DFT results

Formula	Symmetry	System	Functional	Remark	Volume [Å3/atom]	measured
LuY2Cu	P4/mmm	-	vdW-DF2	-	27.0	-
V4C3O	Cmmm	-	r2SCAN+rVV10	-	9.0	-
Al4Si4Te3S	Pm	-	r2SCAN+rVV10	-	25.9	-
Cd3ZnSTe3	R3m	(11-20) in-plane biaxial strain of -3%	DFT (PBEsol)	-	29.1	-
PbBe2ZnSe4	Pm	-	DFT (PBEsol)	-	22.1	-
RbZn4P2As	P4/mmm	-	r2SCAN meta-GGA	-	21.3	-
Na2BaSrP2	P-4m2	-	DFT (PBEsol)	-	30.0	-
CdPbGePAs	P1	-	DFT-LDA	-	23.5	-
Ba2Cu3S5	Cmmm	(001) in-plane biaxial strain of +3%	N12	-	24.2	-
BN	P-6m2	-	rev-vdW-DF2	-	8.8	BN (F-43m): volume 5.91 Å³/atom (diffraction)
ReAlSi	P4/nmm	-	r2SCAN meta-GGA	-	13.5	-
K2PbGeBr6	R3	at 3 GPa	DFT-LDA	doubtful: it relaxed to a cell whose proportions differ from the given one's by over 8%	28.8	-
Mg2NiAu	Fm-3m	-	PET-OMat-S (machine-learned potential)	-	16.0	-
Sn3Si5GeC3	Cm	-	r2SCAN+D3(BJ)-ATM	-	18.1	-
InBNP	R3m	pressurized to 5 GPa	HSEsol	-	13.1	-
Ru2Si	Fm-3m	-	optB88-vdW	-	15.0	-